GW (G0W0 from PBE) predicts that the yttrium aluminum nitride YAl2N3 [P3m1, No. 156] has a calculated VBM–CBM gap of 3.0 eV.
optB88-vdW predicts that Ba4Mg2In2Si3Ge [Fmm2, No. 42] (+1% uniaxial strain along [001], other dimensions held) has a calculated VBM–CBM gap of 0.0 eV.
revPBE predicts that silver iodide (AgI) [Fm-3m, No. 225] (+0.8% biaxial strain in the (001) plane) has a calculated VBM–CBM gap of 0.5 eV. When unstrained AgI (P63mc) is measured, the band gap is 2.8 eV.
HSE gives Bi4O3S3 [P2/m, No. 10] a calculated VBM–CBM gap of 1.2 eV.
RPBE gives FeCuZnAl intermetallic [P4mm, No. 99] (at 8 GPa) a calculated VBM–CBM gap of 0.0 eV.
GGA-PBEsol gives sodium bismuthate (NaBiO3) [C2/m, No. 12] a calculated VBM–CBM gap of 1.2 eV. In the lab, NaBiO3 (R-3) shows a band gap of 2.6 eV.
GGA-PBEsol gives RhCo [R-3m] (+2% uniaxial strain along [1-100]) a calculated VBM–CBM gap of 0.0 eV.
GGA-PBE gives the aluminum indium oxide AlInO3 [R3c, No. 161] a calculated VBM–CBM gap of 2.4 eV.
mBJ predicts that GaAlBN3 [P3m1, No. 156] has a calculated VBM–CBM gap of 4.2 eV.
GGA-PBE gives CoFe2Pt [P4/mmm] (remark: not the ground state) a calculated VBM–CBM gap of 0.0 eV.
rSCAN predicts that Pb2HfTiS6 [Amm2] has a calculated VBM–CBM gap of 0.8 eV.
WC predicts that the lead hafnium titanium oxide Pb2HfTiO6 [P4/mmm, No. 123] (at 4 GPa) has a calculated VBM–CBM gap of 1.6 eV.